crystal, space group, system, functional, remark, result, expt.
SiSn, R-3m, -, GFN1-xTB (tight binding), -, mean atomic volume 26.5 Å^3/atom, -
chalcopyrite MgSiAs2, I-42d, -1.5% biaxial strain in the (001) plane, SevenNet-l3i5+D3(BJ) (machine-learned potential), -, lowest zone-center optical phonon frequency (negative if imaginary) 61.44 cm^-1, -
Fr3Cs3H2Cl4, C2/m, -, PET-MAD-S 1.6 (machine-learned potential), without LO-TO splitting, top zone-centre optical mode 529 cm^-1, -
YLa2F3Br6, C2/m, -, r2SCAN+D3(BJ)-ATM, -, mean atomic volume 30.7 Å^3/atom, -
CdKClBr2, P21/m, -, r2SCAN+D3(BJ)-ATM, -, formation energy per atom -1.65 eV per atom, -
GaZn2Ca3, P4/mmm, "under biaxial strain of +1% in the (100) plane, other dimensions fixed", PET-OMAD-S (machine-learned potential), -, ΔE vs. the undeformed cell 1.217 meV/atom; direction-averaged in-plane stress σ_ip (positive for tension) 0.810 GPa, -
Hf2TaInC, P4/mmm, -, SCAN, -, formation energy per atom -0.44 eV per atom, -
PdIn2, I4/mcm, -, LDA, doubtful: it includes the strain energy of another functional's geometry, formation energy per atom -0.43 eV per atom, -
Sn6Cu3NiCo2, R-3, under 12 GPa, PBEsol, -, density of electronic states g(E) within roughly 0.4 eV on either side of the Fermi level 0.495 states/eV per atom, -
Tl3SeCl, C2/m, -, rVV10, -, polycrystalline transverse sound velocity 0.857 km s⁻¹; Debye temperature from elastic constants 90.08 K, -
W2TiC2, Immm, -, r2SCAN, -, formation energy per atom -0.37 eV per atom, -
Ta4C3Si, Pmm2, -, SevenNet-l3i5 (machine-learned potential), doubtful: it relaxed to a cell whose proportions differ from the given one's by over 8%, lowest zone-center optical phonon frequency (negative if imaginary) 33.91 cm^-1, -
GaIn3Ge4O14, R-3m, -, PBEsol, doubtful: the cell and its end members may not have kept one structure, alloy formation enthalpy from the Fd-3m parent compounds In2Ge2O7 and Ga2Ge2O7 -4.920 meV/atom, -
GaInCdSe2Te2, C2, +2.4% strain applied along the [001] axis, r2SCAN+SOC, -, calculated lowest direct bandgap 1.242 eV, -
Ag3NaK2Sb2, R-3m, -, LDA, -, directionally averaged hole effective mass (harmonic mean) 0.630 m_e, -
TaRh2In, Fm-3m, -, HSE06, doubtful: the cell is unstable against strain in DFT, elastic modulus C11 63.14 GPa; elastic modulus C12 302.0 GPa; elastic modulus C44 23.24 GPa, -
NiO, R-3m, "uniaxially strained by -2.25% along [11-20], zero transverse strain", HSE06, -, highest Γ-point phonon frequency of the simulation cell 571.8 cm^-1; highest spin moment of any atom 1.693 Bohr magnetons; ΔE vs. the undeformed cell 5.404 meV/atom; longitudinal stress in uniaxial tension (+) or compression (−) -8.527 GPa, "unstrained NiO (rhombohedral, R-3m): ordered moment = 2 μB (for Ni, neutron diffraction)"
TaAgTlKSe4, I222, -, PET-OMAD-S+D3(BJ) (machine-learned potential), -, lowest zone-center optical phonon frequency (negative if imaginary) 18.25 cm^-1, -
CuNiRhHf, Pmmm, "(001) biaxial strain, ε = +0.8%", GAM, -, calculated bandgap energy 0.00 eV, -
K3SbTe3, R3m, -, SevenNet-0 (machine-learned potential), -, mean atomic volume 42.1 Å^3/atom, K3SbTe3 (P213): volume = 40.09 Å³/atom (diffraction)
Ti2C, Fd-3m, -, HSEsol, -, calculated bandgap energy 0.00 eV, -
ScCsS2, P63/mmc, -, LDA, without LO-TO splitting, top zone-centre optical mode 363 cm^-1, -
GaAlBeTe3Se, P1, -, r2SCAN, -, mean atomic volume 27.4 Å^3/atom, -
Pb2CuS3, Immm, -, HSE06, -, mean atomic volume 23.1 Å^3/atom, -